Formula & Space group & System & expt. & Method & Result \\
\hline
wurtzite beryllium monoxide & - & uniaxial strain ∥ [0001]: -0.75% & unstrained BeO (P63mc): volume = 6.90 Å³/atom (diffraction) & Tersoff (force field) & volume 7.4 Å³/atom \\
CrIr & No. 51 & - & - & PBEsol+DMFT & largest lasting moment of a d shell in the paramagnet 0.356 μB; largest instantaneous moment of a d shell 2.053 μB; mass enhancement of the quasiparticles 1.296 \\